In2MgSe2S2 [No. 166]; r²SCAN+rVV10; mass density: 4.43 g cm⁻³; signed distance to the hull of all other phases (positive above): 9 meV/atom; cohesive energy (E_coh): 3.65 eV atom⁻¹
Bi4Hg3Sb2 [No. 2]; r²SCAN+rVV10; excess of the DOS just below EF over the DOS just above EF: -13.5 %; smaller of the densities of states just below and just above the Fermi level: 0.26 per eV per atom
ScI2Cl [No. 12]; diffusion Monte Carlo on cohesion (with LDA's fixed nodes, against r²SCAN+rVV10); DMC correction to the cohesive energy: -0.15 eV atom⁻¹
rutile chromium dioxide [No. 136]; DFT-r2SCAN; maximum local magnetic moment: 1.83 μ_B; saturation magnetic polarisation Js: 0.83 T; magnitude of the spin polarisation of the Fermi-level density of states: 100 %; magnetic energy difference ΔE = E_other − EFM (lowest-energy other order): 49 meV per magnetic atom [observed: saturation magnetisation = 0.615 T (rutile, 293 K)]
BiAgCa [No. 186]; r²SCAN+rVV10; E_f: -0.65 eV atom⁻¹
Mn2TiO4 [P4322]; PBEsol+DMFT at 600 K, paramagnetic; largest DMFT instantaneous local moment m_inst along the spin quantisation axis: 4.84 μ_B; largest long-lived local moment along one axis in paramagnetic DMFT: 4.83 μ_B
SrH2 [Fm-3m]; DFT-r2SCAN; net spin moment: 0.00 Bohr magnetons per atom
CdFe [No. 191]; DFT-r2SCAN; average volume per atom: 18.3 Å³ per atom
Ga2Si2O7 [No. 15], (100)-oriented surface; DFT-r2SCAN; E_vac − E_VBM: 8.61 eV
Zn2Si2As3P [C2]; DFT-r2SCAN; average volume per atom: 20.8 Å³ per atom
Pd3Si [Pnma]; DFT-r2SCAN; K0: 175 GPa
RuZnLaBaO6 [No. 1]; DFT-r2SCAN; maximum local magnetic moment: 1.53 μ_B; saturation magnetic polarisation Js: 0.00 T; magnetic energy difference ΔE = E_other − EFM (lowest-energy other order): -22 meV per magnetic atom
RhSc3O6 [No. 148]; DFT-r2SCAN; modulus of rigidity (G): 73 GPa; Young's modulus E: 193 GPa
TiNbB2 [Amm2]; DFT-r2SCAN; average volume per atom: 11.0 Å³ per atom
MnHfSi [No. 62]; DFT-r2SCAN; maximum local magnetic moment: 3.06 μ_B; saturation magnetic polarisation Js: 0.00 T; magnitude of the spin polarisation of the Fermi-level density of states: 0.00 %; magnetic energy difference ΔE = E_other − EFM (lowest-energy other order): -65 meV per magnetic atom
Cr2CaSe4 [No. 10]; DFT-r2SCAN; K0: 55 GPa
KFeH4P4O14 [P-1]; r²SCAN+U+rVV10; average volume per atom: 11.2 Å³ per atom
AlSbSe3 [No. 26]; HSE06+D3; E_f: -0.60 eV atom⁻¹
Ho2O2Se [No. 139]; DFT-r2SCAN; mass density: 8.49 g cm⁻³; signed distance to the hull of all other phases (positive above): 40 meV/atom
As2S5 [Fdd2]; derived from diffusion Monte Carlo on cohesion (with LDA's fixed nodes) and from the RPA on formation and cohesion (on r²SCAN's orbitals); cohesive-energy deficit in the random-phase approximation (RPA): 0.11 eV atom⁻¹
tetragonal scheelite bismuth vanadate; DFT-r2SCAN; average volume per atom: 12.7 Å³ per atom [observed: BiVO4 (Pbcn): volume = 13.46 Å³/atom (diffraction)]
CuY2Se [No. 63]; DFT-r2SCAN; E_f: -1.14 eV atom⁻¹
NaBaBO3 [C2/m]; DFT-HSE06; calculated band gap: 5.53 eV
B2 ZnLu; DFT-r2SCAN; E_f: -0.38 eV atom⁻¹
orthorhombic iron disilicide, (101)-oriented surface, non-spin-polarized; DFT-r2SCAN; work function: 4.91 eV [observed: FeSi2 (Cmce): work function = 4.7 eV (film, ultraviolet photoelectron spectroscopy)]
MgTe6O13 [No. 148], (3-1-24)-oriented surface; DFT-r2SCAN; surface energy: 0.41 J/m2
Ni2Fe5 [No. 166], along: 0 0 1; DFT-r2SCAN; ideal tensile strength in the [001] direction: 18.8 GPa; elongation at peak tensile stress: 10 %
alpha-PbO2-type germanium dioxide [No. 60]; DFT-r2SCAN; average volume per atom: 9.1 Å³ per atom [observed: GeO2 (P42/mnm): volume = 9.20 Å³/atom (diffraction)]
ZnCu6Si [No. 225]; DFT-r2SCAN; average volume per atom: 11.7 Å³ per atom
SnLaF7 [No. 14]; an optimally tuned hybrid with spin-orbit coupling; calculated band gap: 10.90 eV
perovskite VCdO3 [No. 62]; DFT-r2SCAN; K0: 209 GPa
B2 ScCd [Pm-3m]; derived from the RPA on the volume (on r²SCAN's orbitals); density calculated in the random-phase approximation: 6.08 g cm⁻³